Crystal  Space group  Method  Remark  Atomic volume [A^3/atom]  measured
SiGe7  Amm2  PBEsol  -  23.9  -
Zr5NbB5  C2/m  HSE03  -  15.2  -
wolframite-type MgMoO4  P2/c  PET-MAD-S 1.6 (machine-learned potential)  -  10.9  MgMoO4 (C2/m): volume 13.23 Å³/atom (293 K, diffraction)
InCaBr3  Cmcm  PBEsol  -  31.1  -
Pd6SeS  Amm2  MACE-MPA-0 (machine-learned potential)  -  16.5  -
CuNb2Se6  C2/m  r2SCAN+D3(BJ)-ATM  -  22.2  -
CoCd3O4  Pm-3m  PBEsol  not the ground state  12.2  -
GaHg2LiTe4  I-42m  HSE06  -  32.6  -
TaHf2S4Se2  C2/m  r2SCAN+D3(BJ)  -  22.3  -
W2S3Te  C2/m  r2SCAN+D3(BJ)  -  19.8  -
Li3Ba3SbBi2  P-62m  r²SCAN  -  33.9  -
HfTi5Ga6  Immm  PBEsol  -  15.6  -
CoTeO3  Pnma  MACE-MPA-0 (machine-learned potential)  not the ground state  12.7  -
Cd2STe  Cm  PBEsol  -  29.3  -
GaZn3Ba  I4mm  PBEsol  -  21.1  -
BaCa2MgSi2O8  P-3  r²SCAN  -  12.4  volume 12.38 Å³/atom (diffraction)
NaKCs4As2  P-6m2  r²SCAN  -  42.4  -
HfSe2  Pca21  r²SCAN  -  22.8  -
Ag2SiSe3  Cmc21  r²SCAN  -  24.7  -
PbSnIn2Au8Sb4  Cmmm  HSE06  -  23.4  -
ZrMgK2Se2S2  P2/m  r²SCAN  -  24.7  -
ζ′-SnAu5  -  PET-OMAD-S (machine-learned potential)  -  17.8  volume 17.88 Å³/atom (diffraction)
HgPo  Fm-3m  HISS  -  30.0  volume 30.52 Å³/atom (diffraction)
LuY2Fe9  R-3m  r²SCAN  -  15.5  -
Ta6AgAu3  Amm2  EAM (force field)  doubtful: it relaxed to a cell whose proportions differ from the given one's by over 8%  18.2  -
HgAg2GeSe3Te  Cm  MACE-MPA-0 (machine-learned potential)  -  29.0  -
MnCuCs2Cl6  I4/mmm  r2SCAN+rVV10  -  24.8  -
palmierite-type Nb2Ba3O8  -  HSE06  -  17.5  volume 17.29 Å³/atom (diffraction)
Ti2CO  I41/amd  MACE-MPA-0 (machine-learned potential)  -  10.1  -
Au8W3Mo  Imm2  PBEsol  -  16.3  -
Ni5PdCo  R3m  r²SCAN  -  11.3  -
SnCu2Te3  Cc  PBEsol  -  27.9  -